DFT results

Calculations on Ba2SrNa [Cmmm, #65] with rSCAN yield a computed energy gap of 0.00 eV. Calculations on Na3InP2 [Ibam, #72] ((001) in-plane biaxial strain of -1%) with DFT-HSE06 yield a computed energy gap of 1.56 eV. Measurements on unstrained Na3InP2 (P21/c) find a band gap of 1.37 eV (powder, UV-Vis reflectance). With DFT (LDA), we obtain for AgHSe [Aem2, #39] (remark: without LO-TO splitting) a highest optical phonon frequency at Γ of 2241 1/cm. With LAK, we obtain for MgTaIr2 [Fm-3m, #225] a cell volume per atom of 15.8 Å³ per atom. Calculations on In6AlAsSb6 [Imm2, #44] with DFT-r2SCAN yield a cell volume per atom of 33.2 Å³ per atom. With PBE0, we obtain for ZnAl2SnO6 [P-3m1, #164] a computed energy gap of 1.27 eV. With DFT-HSE06, we obtain for NiSn4 [I4/mmm, #139] ((001) in-plane biaxial strain of -2.4%) (remark: doubtful) a strain energy per atom of 15.36 meV per atom. Calculations on WCu3 [P6_3/mmc, #194] with DFT-r2SCAN yield an E_form of 0.45 eV atom⁻¹. Calculations on Sc3CuO6 [P-1] with DFT-r2SCAN yield a minimum optical phonon frequency ω_min at the Γ point (imaginary modes negative) of 154.9 1/cm. Calculations on Hg2Zn [P-3m1, #164] with WC (remark: doubtful) yield an average Fermi velocity of 11.96 10⁵ m/s. With PET-OMat-S (machine-learned potential), we obtain for Pb6S3SeTe2 [C2/m, #12] (sheared by +1.8% between the [010] and [100] axes) a strain energy per atom of 1.198 meV per atom and a shear stress of 0.717 GPa. Calculations on Ti2Te [P6_3/mmc, #194] with DFT-HSE06 yield a cell volume per atom of 19.7 Å³ per atom.